{"compound": "monoclinic HgBa5", "space_group": "C2/m, #12", "method": "r2SCAN", "average volume per atom [Å³/atom]": 56}
{"compound": "orthorhombic BiAu5Rb12", "space_group": "Immm, #71", "method": "r2SCAN", "average volume per atom [Å³/atom]": 45}
{"compound": "orthorhombic TiCrNiS4", "space_group": "Imma, #74", "method": "r2SCANh", "average volume per atom [Å³/atom]": 17}
{"compound": "CsLaCdTe3", "space_group": "Cmcm", "experimental value": "volume = 39.28 Å³/atom (293 K, diffraction)", "method": "r2SCAN", "average volume per atom [Å³/atom]": 41}